First-principles data

| Compound | Symmetry | System | lab value | Theory | Result |
|---|---|---|---|---|---|
| MgCdTe2 | P-4m2 | - | - | G₀W₀@r²SCAN | quasi-particle gap from single-shot GW 2.79 eV |
| Au4Zr | Pnma, orthorhombic | - | - | DFT-r2SCAN | net magnetic moment μ 0.0 μB per atom |
| LaSiBO5 | P31 | - | volume 11.33 Å³/atom (diffraction) | DFT-r2SCAN | mean atomic volume 12 Å^3/atom |
| Ce2Ru3Ir3B4 | P6/mmm | (10-13) surface | - | DFT-r2SCAN | γ_surf 2.4 J/m² |
| CaMg3Te16Zn12 | I-4m2, tetragonal | - | - | HSEsol | mean atomic volume 30 Å^3/atom |
| Mg2Ni3P | R-3m, rhombohedral | - | - | DFT-r2SCAN | ΔHf -0.5 eV per atom |
| Cl6Na2Th | P42/mnm, tetragonal | - | - | DD-r²SCANH with spin-orbit coupling | energy by which the lowest direct gap exceeds the band gap with the DD-r2SCANH functional 0.00 eV |
| AuGe16Ni47 | I4/mmm, tetragonal | - | - | DFT-r2SCAN | net magnetic moment μ 0.0 μB per atom |